DFT results

| crystal | space group | system | method | remark | result | measured |
|---|---|---|---|---|---|---|
| BaLa₂ZnS₅ | I4/mcm | - | hybrid DFT (HSE06) | with a line 87% as strong at 115 cm⁻¹ | frequency of the most intense Raman mode above 50 cm⁻¹ calculated with HSE06 313 cm-1 | - |
| Li3C20Cl | Cmmm | - | DFT (r2SCAN) | - | calculated energy band gap 0.00 eV | - |
| tungsten monophosphide | P4₂mc | - | the Boltzmann equation for a metal (on r²SCAN's electron-phonon coupling, with PBEsol's spin-orbit correction) | - | electron mean free path λ at 300 K (r2SCAN, with any SOC correction) 8.0 nm; intrinsic (phonon-limited) resistivity ρe-ph at T = 300 K (r²SCAN plus SOC correction, if any) 20.88 uOhm cm; 300 K nanowire resistivity for a square cross section 8 nm on a side 26.7 uOhm cm; Drude relaxation time at 300 K (r2SCAN, with any spin-orbit correction) 12.8 fs; r2SCAN electrical resistivity anisotropy ratio (max/min, including any SOC correction) 3.98; lowest principal value of ρe-ph at 300 K from r2SCAN with any correction for spin-orbit interaction 15.67 uOhm cm | - |
| Mg2HgSe3 | Imm2 | - | DFT (r2SCAN) | - | net magnetic moment μ 0.00 Bohr magnetons per atom | - |
| RbSn3Sb3 | Pnma | temperature: 900, bands: hse06, doping: 19 | Boltzmann transport in two models of scattering (r²SCAN's bands fitted to HSE06's, with spin-orbit coupling) | - | dual-sign Seebeck coefficient at 900 K 65 μV K⁻¹ | - |
| HgW₆O₁₈ | P6 | - | DFT (r2SCAN) | - | ΔEf -2.20 eV per atom | - |
| LiScTiB₆ | P6mm | - | DFT (r2SCAN) | - | net magnetic moment μ 0.00 Bohr magnetons per atom | - |
| K₈SnBi₄ | Fd-3m | - | hybrid DFT (HSE06) | - | calculated minimum vertical gap between the valence and conduction bands 0.45 eV | - |
| cubic nickelous oxide | - | temperature: 300 | Boltzmann equation in PET-OMat, on a structure that the potential relaxed and DFT didn't | without scattering by spins | mean lattice thermal conductivity κL at 300 K (BTE, machine learning potential) 33.04 W/mK; BTE-calculated κ_latt in the direction of easiest heat flow at 300 K (ML interatomic potential) 33.04 W/mK; smallest eigenvalue of κ_lat (ML potential, phonon BTE, T = 300 K) 33.04 W/mK; lattice thermal conductivity anisotropy ratio κ_max/κ_min at 300 K (BTE, machine-learned potential) 1.00; κL,avg (300 K, isotopically pure, BTE, MLIP) 33.83 W/mK; κL along a at 300 K (MLIP, BTE) 33.04 W/mK | thermal conductivity 0.4 W/(cm K) (273 K), thermal conductivity 45 W/(m K) (298 K) |
| MnGaO₃ | Pmma | temperature: 300 | hybrid DFT (HSE06) | without scattering by spins | HSE06 BTE lattice thermal conductivity κL in the best-conducting direction at 300 K 14.99 W/mK; average isotopically pure lattice thermal conductivity at 300 K (BTE, HSE06) 8.29 W/mK; BTE-calculated a-axis lattice thermal conductivity κL at T = 300 K at the HSE06 level 4.70 W/mK; lattice thermal conductivity κb at 300 K from HSE06 BTE calculations 14.99 W/mK; lattice part of the thermal conductivity parallel to c at 300 K (Boltzmann transport theory, HSE06 hybrid DFT) 5.06 W/mK | - |
| copper(I) ferrite | Pna2₁ | - | r²SCAN+U | - | calculated energy band gap 1.17 eV | CuFeO2 (R-3m): band gap 1.15 eV (optical) |
| Ra₂CuO₃ | Cmcm | - | r²SCAN+U | - | shear modulus 35 GPa; Young's modulus E 92 GPa | - |
| Ba₃Pd₂Cu₂ | R-3m | spin-orbit: if heavy | DFT (r2SCAN) | - | ρ(300 K) for 8 nm × 8 nm wire (r2SCAN, SOC-corrected where applicable) 37.6 uOhm cm | - |
| Mn₂Fe₂AsSe₂ | P4/nmm | - | DFT (r2SCAN) | the magnetic order is undecided | net magnetic moment μ 0.00 Bohr magnetons per atom | - |
| barium monoferrite | P2₁ | - | r²SCAN+U | - | net magnetic moment μ 0.00 Bohr magnetons per atom | - |
| PtTiO4 | Cmmm | temperature: 300 | r²SCAN+U | - | maximum directional κL at 300 K from the r2SCAN+U phonon Boltzmann transport equation 48.46 W/mK; directionally averaged isotopically pure lattice thermal conductivity κ_lat at 300 K from the Boltzmann transport equation with r²SCAN+U 28.93 W/mK; four-phonon contribution to the total scattering rate of heat-carrying phonons at 300 K (BTE, r2SCAN+U) 6.3 %; mean free path at which the normalized cumulative κph reaches 0.5 at 300 K in r²SCAN+U BTE calculations 55.4 nm; κL along a at 300 K (BTE, r2SCAN+U) 18.57 W/mK; r2SCAN+U phonon thermal conductivity in the b direction at 300 K from the Boltzmann transport equation 19.09 W/mK | - |